When aluminium nitride (space group P6<sub>3</sub>/mmc, hexagonal) is calculated with rev-vdW-DF2, the E<sub>f</sub> is -1.03 eV atom⁻¹. When AlN (P63mc) is measured, the formation enthalpy is -318 kJ/mol (298 K, Kubaschewski thermochemical tables).
When m-zirconium oxide (+1% [001] uniaxial strain) is calculated with rigid-ion Morse (force field), the strain energy is 0.574 meV atom⁻¹ and the uniaxial stress σ (positive in tension) is 1.470 GPa.
When HfPd (space group Cmcm) is calculated with PET-OMAD-S (machine-learned potential), the mean atomic volume is 18.1 Å3/atom.
We ran PBE+D3(BJ) on indium(II) sulfide (space group C2/m, monoclinic) (-1% equibiaxial strain in (001)) and found that its lowest zone-center optical phonon frequency (negative if imaginary) is 56.42 cm-1.
When V<sub>2</sub>O<sub>2</sub>Se (space group I4<sub>1</sub>md, tetragonal) (P = 4.5 GPa) is calculated with GGA-PBEsol, the magnetic moment is 0.00 μB per atom.
When magnesite (magnesium carbonate) (+3% biaxial strain in (0001), no Poisson relaxation) is calculated with GGA-PBE (remark: without LO-TO splitting), the highest phonon wavenumber at q = 0 (without LO–TO splitting) is 1380 cm-1. When unstrained MgCO3 (R-3c) is measured, the highest zone-centre phonon is 1446 cm⁻¹ (single crystal, Raman).
When AlInO<sub>3</sub> (space group Imma, orthorhombic) (+2% biaxial strain in (010), no Poisson relaxation) is calculated with GGA-PBE, the computed minimum direct band gap is 1.439 eV.
We ran PET-OMat-S (machine-learned potential) on V<sub>2</sub>TiHfO<sub>8</sub> (space group Pm, monoclinic) (+1.6% equibiaxial strain in (010)) and found that its mean atomic volume is 18.0 Å3/atom.